With DFT-r2SCAN, we obtain for monoclinic CdP4 (cadmium phosphide) [No. 14] a magnetic moment of 0.00 Bohr magnetons per atom.

Calculations on the (11-20) surface plane of rhombohedral intermetallic MgPt3Ga3 [No. 148] with DFT-r2SCAN yield an electron work function of 4.11 eV.

With DFT-r2SCAN, we obtain for orthorhombic intermetallic BaSr2Ag4 [No. 71] a V/N of 30.9 Å³/atom.

With DFT-r2SCAN, we obtain for orthorhombic intermetallic MnIr2 [No. 71] a maximum local magnetic moment of 3.34 Bohr magnetons, a spontaneous magnetization of 0.00 T, an absolute DOS spin polarization at EF of 0.00 % and a magnetic energy difference ΔE = E_other − EFM (lowest-energy other order) of -174 meV per magnetic atom.

As measured, BaErAgS3 (C2/m) has a volume of 24.02 Å³/atom (diffraction). With DFT-HSE06, we obtain for monoclinic BaErAgS3 (barium erbium silver sulfide) [No. 12] a V/N of 24.4 Å³/atom.

Calculations on tetragonal BaTbSb (barium terbium antimonide) [No. 139] with DFT-r2SCAN yield a ΔEf of -1.02 eV/atom.

Calculations on triclinic InSe3 (indium selenide) [No. 1] with r2SCAN+rVV10 yield a largest eigenvalue of κ_lat (r2SCAN, phonon BTE, T = 300 K) of 2.06 W m-1 K-1.

Calculations on orthorhombic MgB4 (magnesium boride) [No. 62] with G0W0@r2SCAN yield a computed lowest direct QP bandgap (G0W0, before subtracting the exciton binding energy) of 1.22 eV.

Calculations on cubic As1 Co1 S1 [No. 198] with PBEsol, with HSE06's band energies yield a share of electron resistivity from LA and TA phonon scattering (nearest 5%) of 5 %, an electron transport lifetime τtr of 44 fs, a best-axis electron mobility from a full-matrix-element calculation of 30 cm2/V·s, an n-type Seebeck coefficient magnitude predicted by that model for 10¹⁸ carriers/cm³ of 620 μV K⁻¹, a HSE06 electron DOS effective mass of 4.13 m₀ and a percentage of hole resistivity due to acoustic phonon scattering (rounded to the nearest 5%) of 5 %.

Calculations on monoclinic Ba1 O8 P2 Ti1 [No. 15] with DFT-r2SCAN yield a magnetic moment of 0.00 Bohr magnetons per atom.

Calculations on AgAl3As2Se2 [P-4m2] with HSE06 with spin-orbit coupling where it matters, averaged at 300 K, over all directions yield a HSE06 mean hole effective mass mh* of 0.92 m₀.

With phonons alone in r2SCAN, at 300 K, we obtain for tetragonal Mg2RhAl4Ge2 (magnesium rhodium aluminum germanide) [No. 139] an electron λ_mfp (300 K, r2SCAN) of 13.2 nm.